Cs3MnBr5 (I4/mcm): calculated and measured properties

Density. Calculations give 4.1 g/cm³ with r2SCAN+U+rVV10, 3.89 g/cm³ with r2SCAN+U, 3.7 g/cm³ with PBE, 3.902 g/cm³ with r2SCAN and 4.1 g/cm³ with r2SCAN+rVV10. Measurements give 3.95 g/cm³ (Cs3CoCl5 type, X-ray density, X-ray powder diffraction).

Lattice constant c. Calculations give 15.56 Å with r2SCAN. In the lab it is 15.57 Å (Cs3CoCl5 type, powder, X-ray diffraction) and 15.567 Å (single crystal, 297 K, single-crystal X-ray diffraction).

Volume. Calculations give 40.49 Å³/atom with r2SCAN+U, 42.5 Å³/atom with PBE, 43 Å³/atom with SevenNet-0 (machine-learned potential), 40.31 Å³/atom with r2SCAN, 38.37 Å³/atom with r2SCAN+rVV10, 38.36 Å³/atom with PBEsol, 35.62 Å³/atom with LDA and 38.41 Å³/atom with r2SCAN+U+rVV10. Experiment gives 39.83 Å³/atom (diffraction).

Lattice constant a. Calculations give 9.66 Å with r2SCAN. Experiment gives 9.596 Å (Cs3CoCl5 type, powder, X-ray diffraction) and 9.604 Å (single crystal, 297 K, single-crystal X-ray diffraction).